Calculated properties

Within PET-MAD-S 1.6 (machine-learned potential), Y2ScInN4 (space group I-4m2) is found to have an elastic constant C44 of 114.5 GPa, a Poisson's ratio (Hill average) of 0.234, a longitudinal speed of sound in a polycrystal of 7.299 km/s, a transverse speed of sound in a polycrystal of 4.301 km/s and an elastic Debye temperature of 597.4 K. Within r²SCAN+rVV10, C₁₄H₈Se₂ (space group P2₁/c) (+1% biaxial strain in the (100) plane) is found to have a hole mass (harmonic mean over directions) of 3.178 m_e. Zn₂Cd₂Se₃Te (space group P3m1) was studied in r²SCAN, where its volume equals 27.1 Å³/atom. Within rVV10, C9H5N (space group P-1) is found to have a lowest optical phonon at the zone centre (negative if imaginary) of 26.99 cm⁻¹. Within r²SCANh, Al₃InSb₂As₂ (space group R3m) (-0.75% biaxial strain in the (0001) plane) is found to have a calculated band gap of 0.59 eV. Within DFT-LDA, Co2FeSi (space group Fm-3m) is found to have a net moment of 1.21 μB/atom. When Co2FeSi (Fm-3m) is measured, the saturation moment per atom is 1.488 μB (full Heusler L21). Within Stillinger-Weber (force field), ordered Hg₀.₄Cd₀.₆Te (space group R3m) is found to have an elastic constant C44 of 15.91 GPa, a Poisson's ratio (Hill average) of 0.318, a longitudinal speed of sound in a polycrystal of 3.127 km/s, a transverse speed of sound in a polycrystal of 1.615 km/s and an elastic Debye temperature of 166.4 K. Ge6SSeTe4 (space group Cm) was studied in DFT-LDA, where its density of states within about 0.4 eV of the Fermi level equals 0.173 states/eV per atom. TiRh2Al (space group Fm-3m) was studied in DFT-LDA, where its volume equals 13.6 Å³/atom. Within DFT-LDA, monoclinic hafnium dioxide (-2.25% biaxial strain in the (001) plane, other dimensions held) (remark: doubtful) is found to have a hole mass (harmonic mean over directions) of 3.617 m_e. K₂MgSiTeSe₃ (space group Cm) (on the lattice of MgTl2SiTeSe3) was studied in r²SCAN, where its calculated smallest direct gap equals 2.782 eV. Within r²SCAN, Ni₄Sc₂SiGeC₂ (space group Amm2) is found to have an energy of formation of -0.48 eV/atom. Within DFT-LDA, D019 Fe3Ge (space group P63/mmc) (+2.4% uniaxial strain along [0001]) is found to have a calculated band gap of 0.00 eV. Within r²SCAN, rhombohedral bismuth(III) telluride (space group R-3m) is found to have a mean electron mass of 0.12 m_e. Experiment gives Bi2Te3 (R-3m) an electron mass of 0.58 m_e (tetradymite, density-of-states). Within r²SCAN, ordered In₀.₅Ga₀.₅N (space group Pmc2₁) is found to have a longitudinal speed of sound in a polycrystal of 6.383 km/s, a transverse speed of sound in a polycrystal of 3.445 km/s and an elastic Debye temperature of 482.0 K. In2Al5As4Sb3 (space group R3m) was studied in HSE (remark: doubtful: it includes the strain energy of another functional's geometry), where its energy of formation equals -0.39 eV/atom. Within rev-vdW-DF2, Mo3WS12 (space group Cm) is found to have a median energy of the optical transitions of 2.638 eV and a hole mass (harmonic mean over directions) of 0.730 m_e. Within PET-OMat-S (machine-learned potential), iron(III) antimonate (space group C2) is found to have an elastic Debye temperature of 226.4 K. Within RPA@r²SCAN, SnHf₃ (space group Pm-3m) is found to have an energy of formation of -0.27 eV/atom. BaAs₂O₄ (space group R-3m) was studied in r²SCAN+D4, where its hole mass (harmonic mean over directions) equals 0.935 m_e. Within r²SCAN, PbFe₅ (space group P4/mmm) (spins ferromagnetic) is found to have a density of states within about 0.4 eV of the Fermi level of 0.681 states/eV per atom, a spin polarisation near the Fermi level of -55.29 % and a largest spin moment on one atom of 2.870 μB. Within SevenNet-0 (machine-learned potential), GaCuHf (space group Pnma) is found to have a bulk modulus of 132 GPa. Within GGA-PBEsol, Co₂YP₂ (space group I4/mmm) is found to have a volume of 13.4 Å³/atom. Within GGA-PBEsol, NbO (space group Pm-3m) (+0.75% uniaxial strain along [111]) is found to have a volume of 12.3 Å³/atom. When unstrained NbO (Pm-3m) is measured, the volume is 12.44 Å³/atom (diffraction).